First-principles data

## ordered InP0.6As0.4 [#160]
SevenNet-0 (machine-learned potential) results
atomic volume: 27.6 Å3/atom

## HfO2 [P42/nmc]
PBE+D3(BJ) results
atomic volume: 11.2 Å3/atom
experiment: HfO2 (P21/c): volume 11.53 Å³/atom (diffraction)

## SiPt [I-4m2]
WC results
atomic volume: 15.5 Å3/atom
experiment: SiPt (Pnma): volume 14.79 Å³/atom (diffraction)

## NbCo2Pt [#123], -1% uniaxial strain parallel to [110]
PET-OMat-S (machine-learned potential) results
atomic volume: 13.4 Å3/atom

## TiN [P63/mmc]
LDA results
atomic volume: 9.4 Å3/atom
experiment: TiN (Fm-3m): volume 9.49 Å³/atom (diffraction)

## Ti [P6/mmm], +0.8% biaxial strain in the (11-20) plane
GFN1-xTB (tight binding) results
atomic volume: 18.3 Å3/atom
experiment: unstrained Ti (P63/mmc): volume 17.66 Å³/atom (diffraction)

## ErSbO4 [#119]
PBEsol results
atomic volume: 14.8 Å3/atom

## CsGeI2Br [P4/mmm]
PET-MAD-S 1.6 (machine-learned potential) results
atomic volume: 39.2 Å3/atom

## TbGdFe8B2 [P6/mmm]
PBE+U results
atomic volume: 13.1 Å3/atom

## Fe2PtNi9 [#123], ε_biax = +1.5% in the (100) plane
PBEsol results
atomic volume: 11.1 Å3/atom

## LiGaAsCl [I212121], -1% biaxial strain in the (010) plane
PET-MAD-S 1.6+D3(BJ) (machine-learned potential) results
atomic volume: 21.9 Å3/atom

## Sc5N4P [I4/m], +1.5% biaxial strain in the (001) plane
PET-MAD-S 1.6 (machine-learned potential) results
atomic volume: 13.1 Å3/atom

## MgCu2-type ScNi2, ε_biax = -1% in the (001) plane
PBE results
atomic volume: 13.6 Å3/atom
experiment: unstrained ScNi2 (Fd-3m): volume 13.84 Å³/atom (diffraction)

## ZrTiN2 [P-6m2]
r2SCAN results
atomic volume: 10.8 Å3/atom

## AlN, -1.5% uniaxial strain parallel to [11-20]
PET-OMat-S (machine-learned potential) results
atomic volume: 10.5 Å3/atom
experiment: unstrained AlN (P63mc): volume 10.43 Å³/atom (diffraction)

## Sc4Ga3BN8 [#6], under 1.5 GPa
PBE results
atomic volume: 12.3 Å3/atom

## ordered Zr0.25Hf0.75O2 [#47]
PET-OMat-S+D3(BJ) (machine-learned potential) results
atomic volume: 12.6 Å3/atom

## NaLaZr2O6 [#123], under 4 GPa
PBE results
atomic volume: 13.8 Å3/atom

## D03 Cu3Al
PBE results
atomic volume: 12.6 Å3/atom

## Ba3Ti2SnO9 [#25], -0.8% uniaxial strain parallel to [100]
SevenNet-0 (machine-learned potential) results
atomic volume: 13.9 Å3/atom

## TiTaSi2 [#187], -1.2% uniaxial strain parallel to [001]
PBE results
atomic volume: 15.5 Å3/atom

## Ba2LaSbO6 [#148]
MACE-MPA-0+D3(BJ) (machine-learned potential) results
atomic volume: 16.3 Å3/atom

## TaV3C4 [#65]
PBE results
atomic volume: 9.6 Å3/atom

## PbZrO3 [#38], -0.8% uniaxial strain parallel to [100]
PET-OMAD-S+D3(BJ) (machine-learned potential) results
atomic volume: 14.1 Å3/atom
experiment: unstrained PbZrO3 (Amm2): volume 14.36 Å³/atom (diffraction)

## 8H-ZnS, +1.5% uniaxial strain parallel to [0001]
LDA results
atomic volume: 19.1 Å3/atom
experiment: unstrained ZnS (8-layer polytype, P63mc): volume 19.71 Å³/atom (diffraction)

## LaFeO3 [#221]
PBEsol results
atomic volume: 11.0 Å3/atom
experiment: LaFeO3 (Pnma): volume 12.14 Å³/atom (275 K, diffraction)

## beta-CoAl
EAM (force field) results
atomic volume: 13.1 Å3/atom

## Pb2NbTiO6 [#107]
PBEsol results
atomic volume: 12.6 Å3/atom

## TiGeO4 [#65], under 7.5 GPa
PBE results
atomic volume: 10.0 Å3/atom

## HfNb2TiO8 [#6], under 8 GPa
PET-MAD-S 1.6 (machine-learned potential) results
atomic volume: 11.3 Å3/atom

## ordered In0.6Ga0.4As [#119]
optB88-vdW results
atomic volume: 27.6 Å3/atom

## In2GaP3 [Cm], Cm order
LDA results
atomic volume: 23.0 Å3/atom